Computed values

In₂Te in Cmcm, No. 63
functional: HSE06
average volume per atom: 31.1 Å^3/atom

LaNbO4 in P2/c, on the lattice of LuNbO4
functional: r²SCAN+D3(BJ)-ATM
calculated band gap: 4.10 eV
lab value: LaNbO4 (C2/c): optical gap = 4.35 eV (from a fit that allows for excitons, at an unstated temperature, by diffuse reflectance, on a powder)

AlMg₂Ba₂ in C2/m, No. 12
functional: r2SCAN
average volume per atom: 35.6 Å^3/atom

BiSr₂F₂ in I4/mmm, No. 139
functional: SevenNet-0 (machine-learned potential)
bulk elastic modulus: 41 GPa

TiNbSSe₃ in P3m1, No. 156
functional: rVV10
C33: 48.32 GPa
C44: 5.06 GPa
Poisson's ratio (Voigt–Reuss–Hill average): 0.319

InAg₂Ta in P4mm, No. 99, lattice parameters set to ZrAg₂In values
functional: PBEsol
phonon-limited in-plane resistivity ρab at 300 K: 26.64 micro-ohm cm
phonon-limited resistivity along the c axis at 300 K: 29.66 micro-ohm cm
electron-phonon coupling strength λ: 0.492
electronic MFP λe (T = 300 K): 5.629 nm

ordered InSe₀.₇₅S₀.₂₅ in R3m, No. 160
functional: PET-MAD-S 1.6+D3(BJ) (machine-learned potential)
remark: without LO-TO splitting
highest optical phonon frequency at Γ: 276 cm-1

Sn₂CaK₂S₄ in C2/m, No. 12, +1.2% (100) biaxial strain
functional: HSE06
calculated Eg^dir: 1.662 eV

Al5As4Sb in Imm2
functional: PBEsol
longitudinal wave speed cL in a polycrystal: 5.510 km/s
aggregate shear-wave velocity VS: 3.099 km/s
θD^el: 355.9 K

Pd2NiIn4 in R-3m, on the lattice of Pd2NiSn4
functional: PBEsol
min. optical phonon freq. at Γ (imag. as negative): 72.18 cm-1

TaLaCa₂O₆ in C2/m, No. 12, strained +2.25% in shear between [100] and [010]
functional: PBEsol
remark: without LO-TO splitting
highest optical phonon frequency at Γ: 763 cm-1

In₃AlNP₂As in Pm, No. 6
functional: r2SCAN
density of states N(E) averaged over approximately EF ± 0.4 eV: 0.057 states/eV per atom
largest normal-mode wavenumber at the simulation cell's Brillouin-zone center: 470.4 cm-1
mixing enthalpy with respect to Pm Al₄NP₂As and Pm In₄NP₂As: 66.87 meV/atom

hcp Mg, uniaxial [11-20] strain of -2.4%
functional: WC
average volume per atom: 22.3 Å^3/atom
lab value: unstrained Mg (P63/mmc): volume = 23.24 Å³/atom (diffraction)

Pt in Fm-3m, No. 225, uniaxial [111] strain of +2%
functional: HSE06
calculated band gap: 0.00 eV
lab value: unstrained Pt (Fm-3m): band gap = 0 eV (a metal, no gap)

LaK₂RbCl₆ in R3, No. 146
functional: PBEsol
min. optical phonon freq. at Γ (imag. as negative): 51.80 cm-1
mean clamped-ion dielectric constant: 2.463
directionally averaged long-wavelength refractive index: 1.569
birefringence Δn (ne − no): -0.006

Ge₆SiC in P3m1, No. 156, +1.5% (0001) biaxial strain
functional: PBEsol
remark: without LO-TO splitting
highest optical phonon frequency at Γ: 627 cm-1

Sc₄Ba₃O₉ in R-3m, No. 166, lattice parameters set to Ba₃Lu₄O₉ values
functional: SCAN0
calculated band gap: 5.64 eV

Be6S5O in P31m, +0.8% biaxial strain in the (0001) plane
functional: PBEsol
remark: without LO-TO splitting
highest optical phonon frequency at Γ: 670 cm-1

VAg₃S₂Se₂ in Cmm2, No. 35
functional: SevenNet-0 (machine-learned potential)
min. optical phonon freq. at Γ (imag. as negative): 24.23 cm-1

Ta₂YSi₂C in P4/mmm, No. 123
functional: SCAN+rVV10
density of states N(E) averaged over approximately EF ± 0.2 eV: 0.402 states/eV per atom

ordered Si₀.₅Sn₀.₅ in P-6m2, No. 187, -2% (0001) biaxial strain
functional: r2SCAN
remark: without LO-TO splitting
highest optical phonon frequency at Γ: 451 cm-1

cubic InN, uniaxial strain ∥ [110]: +2%, transverse dimensions constant
functional: HSE06
calculated Eg^dir: 0.375 eV
lab value: unstrained InN (zincblende, F-43m): band gap = 0.61 eV (direct)

PtSn₂S₃Se₃ in P3m1, No. 156
functional: optB88-vdW
average volume per atom: 23.8 Å^3/atom

NiFeMn₂ in Pmm2, No. 25
functional: HSE06
min. optical phonon freq. at Γ (imag. as negative): 146.7 cm-1

PdLi₅ in P-62m, No. 189
functional: LDA
formation energy from the elements: -0.18 eV/atom

Sc₃Si in Pm-3m, No. 221
functional: r2SCAN
average volume per atom: 19.9 Å^3/atom

Pd₂In₄LiSr in Immm, No. 71
functional: r²SCAN+SOC
average volume per atom: 22.3 Å^3/atom

ordered TiGa₀.₂Al₀.₈ in P4/mmm, No. 123
functional: LDA
formation energy from the elements: -0.45 eV/atom

ordered ZnS₀.₇₅Se₀.₂₅ in R3m, No. 160
functional: LDA
calculated band gap: 1.63 eV

ordered BiSeI₀.₅Br₀.₅ in Pm, No. 6, uniaxial [001] strain of +0.8%
functional: HSE06+D3
a-axis lattice constant: 6.635 Å
b lattice parameter: 4.189 Å
length of lattice vector c: 7.498 Å
volumetric mass density: 6.238 g/cm3
average nearest-neighbor distance: 2.899 Å
minimum first-shell distance around I: 3.227 Å

Cu2HgCl2Br2 in C2
functional: MVS
electron effective mass: 0.34 mₑ

Ga₃AsSb₂ in P6₃mc, No. 186
functional: HISS
calculated band gap: 0.35 eV